DFT-r2SCAN run on CoSnO₃ (R3̄, No. 148) finished: volume = 11.4 Å³/atom
PET-OMAD-S+D3(BJ) (machine-learned potential) run on Cd₃Zn₂Se₄Te (R3m, No. 160) finished: volume = 26.0 Å³/atom
DFT-PBEsol run on Fe3PtNi4 (Pmmm), -0.5% uniaxial strain along [100] finished: volume = 11.4 Å³/atom
DFT-PBEsol run on Zr₂CrAg (P4/mmm, No. 123) finished: volume = 18.0 Å³/atom
PET-OMat-S (machine-learned potential) run on CsRbAg₂Br₆ (P4/mmm, No. 123), P4/mmm ordered phase, 67% dissimilar pairs (remark: doubtful: the cells may differ in a second way, such as a distortion that only some of them made, so their differences needn't come from the stated change) finished: volume = 32.6 Å³/atom
DFT-r2SCAN run on WFeB₂ (Pnma, No. 62) finished: volume = 9.1 Å³/atom
DFT-r2SCAN run on MgLa₃O (Pm3̄m, No. 221), at a pressure of 1 GPa finished: volume = 26.4 Å³/atom
rVV10 run on PtTaNbTe₆ (Cm, No. 8) finished: volume = 28.3 Å³/atom
r2SCAN+rVV10 run on Sc4ZrFe5 (P4/mmm), at 6 GPa (remark: doubtful) finished: volume = 15.8 Å³/atom
rev-vdW-DF2 run on LiGa3As2Se2 (P-4m2) finished: volume = 23.3 Å³/atom
rev-vdW-DF2 run on AlGaS₂Se (Cmc2₁, No. 36), biaxial ε_∥ = -0.8%, (010) plane finished: volume = 20.6 Å³/atom
DFT-PBEsol run on NiPtAuZn (P4/mmm, No. 123), spin-paired calculation finished: volume = 13.9 Å³/atom
DFT-PBEsol run on Al₅Sb₃Te₃ (Pmm2, No. 25), biaxial ε_∥ = +1.5%, (001) plane finished: volume = 30.8 Å³/atom
SevenNet-0 (machine-learned potential) run on NaRhAs (P2₁3, No. 198) finished: volume = 22.0 Å³/atom
DFT-r2SCAN run on PdPt₂Sb₂ (R3̄m, No. 166), uniaxially strained by +1% along [112̄0] finished: volume = 20.0 Å³/atom
rMS-RPBEl run on CrAl (Fd3̄m, No. 227) finished: volume = 13.8 Å³/atom
DFT-PBEsol run on AgSe (I4/m, No. 87), uniaxially strained by -1.2% along [001] finished: volume = 23.8 Å³/atom
DFT-PBEsol run on Ti₃Pd₃GeSi₂ (Imm2, No. 44) finished: volume = 16.6 Å³/atom
PET-MAD-S 1.6 (machine-learned potential) run on Hf₂MoSiC₄ (P3m1, No. 156), P3m1 ordered phase, 10% dissimilar pairs finished: volume = 13.8 Å³/atom
DFT-r2SCAN run on HfIr5Cd4 (P4/mmm) finished: volume = 16.8 Å³/atom
PET-OMAD-S (machine-learned potential) run on Ni2CuSn4 (R-3m), +2% biaxial strain in the (0001) plane finished: volume = 18.8 Å³/atom
DFT (LDA) run on Be₂Si₂P₃Sb (C2, No. 5) finished: volume = 17.9 Å³/atom
DFT-PBEsol run on GaAl₄As₅ (I4̄m2, No. 119) finished: volume = 22.9 Å³/atom
DFT-PBEsol run on Li3SbS4 (I4/mmm), at 3 GPa finished: volume = 16.3 Å³/atom
DFT-r2SCAN run on TiGe₂ (I4/mmm, No. 139) finished: volume = 16.0 Å³/atom; vs expt.: TiGe2 (Fddd): volume = 15.97 Å³/atom (diffraction)
PET-MAD-S 1.6 (machine-learned potential) run on Hg2BeSTe2 (I-4m2) finished: volume = 27.7 Å³/atom
DFT-r2SCAN run on CrNi₆As (P4/mmm, No. 123) finished: volume = 11.2 Å³/atom
DFT-PBEsol run on C15 ZrCr2 (Fd-3m), -1.5% biaxial strain in the (111) plane finished: volume = 14.4 Å³/atom; vs expt.: unstrained ZrCr2 (Fd-3m): volume = 15.65 Å³/atom (diffraction)
TM run on Ta2CrRu (Fm-3m) finished: volume = 15.1 Å³/atom
rVV10 run on PdSe (P63/mmc) finished: volume = 19.2 Å³/atom; vs expt.: PdSe (P42/mbc): volume = 19.50 Å³/atom (153 K, diffraction)
HSE06+D3(BJ) run on skippenite (Bi₂Se₂Te) (R3̄m, No. 166) finished: volume = 28.9 Å³/atom; vs expt.: volume = 29.43 Å³/atom (diffraction)
MS-B86bl run on Sc₂NbSb (P4/mmm, No. 123) finished: volume = 21.3 Å³/atom